Computed values

trigonal Sc2AlGaP4 [P3m1] by DFT-PBEsol -> energy of formation -0.62 eV/atom
fluorite-type cobalt disilicide, -0.8% (001) biaxial strain by DFT-PBEsol -> volume 12.4 Å³/atom; vs lab value: unstrained CoSi2 (Fm-3m): volume 12.87 Å³/atom (diffraction)